DFT results

Q: What does DFT-PBEsol give for the (100) SrCaTi2O6 surface (space group I-42m) (5.4 Å thick film)?
A: The calculated band gap is 3.29 eV.

Q: What does SevenNet-l3i5 (machine-learned potential) give for the (001) ε-FeSi-type nickel monosilicide surface (4.5 Å thick film)?
A: The surface energy is 0.90 J/m².

Q: What does hybrid DFT (HSE06) give for the (11-20) surface of Li2ClI (space group R-3m) (8.0 Å film)?
A: The calculated smallest direct gap is 4.894 eV.

Q: What does PET-OMat-S (machine-learned potential) give for IrCuAl2 (space group P63mc) (remark: without LO-TO splitting)?
A: The top optical phonon is 380 cm⁻¹.

Q: What does revPBE+D3 give for the (110) B1 barium sulphide surface (15.7 Å thick film)?
A: The surface energy is 0.86 J/m².

Task: estimate the PW91+U result for the (11-20) CdZnSe2 surface (space group P3m1) (4.1 Å thick film) (remark: doubtful: it includes the strain energy of another functional's geometry).
Answer: surface energy 0.19 J/m²

Q: What does DFT-PBE give for the (11-20) KCaCO3F surface (space group P-6m2) (10.3 Å thick film)?
A: The surface energy is 0.41 J/m².

Task: estimate the DFT-PBEsol result for the neutral C vacancy in Ge3C (space group P3m1) (36 atoms/cell).
Answer: mean outward shift of the defect site's first shell of neighbours -0.244 Å and largest shift of a host atom 1.505 Å

Task: estimate the optB86b-vdW result for the (010) surface of Nb2GeS (space group Imm2) (5.2 Å film).
Answer: work function 4.36 eV

Task: estimate the DFT (r2SCAN) result for Mg4CdSe5 (space group Cm).
Answer: lattice constant a 7.325 Å, lattice constant b 4.229 Å and lattice constant c 17.43 Å

Q: What does DFT-PBE give for PtNiAl2 (space group P2_1) (remark: doubtful)?
A: The density of states within about 0.2 eV of the Fermi level is 0.225 states/eV per atom.

Q: What does DFT-PBE give for KZnP (space group P63/mmc) (under -1% of biaxial strain in the (0001) plane)?
A: The lattice constant a is 4.053 Å and the lattice constant c is 10.33 Å.
When unstrained KZnP (P63/mmc) is measured, a = 4.09, c = 10.14 Å (diffraction).

Q: What does DFT-PBE give for O incorporated on the Cl sublattice in Na2HCl (space group C2/m) (biaxial ε_∥ = +0.5% in (10-10) ({211} in cubic indices), 1/9 substitution)?
A: The net spin moment of the cell is 0.999 μB and the largest spin moment on one atom is 0.647 μB.

Task: estimate the DFT (LDA) result for the (11-20) In3P2As surface (space group P3m1) (6.2 Å thick film).
Answer: surface energy 0.77 J/m²

Task: estimate the DFT-PBE result for the (100) surface of WMo3N2 (space group Imm2) (8.4 Å film) (remark: doubtful: it includes the strain energy of another functional's geometry).
Answer: surface energy 1.91 J/m²

Task: estimate the MACE-MPA-0 (machine-learned potential) result for Cu4SO (space group P-43m).
Answer: volume 16.5 Å³ per atom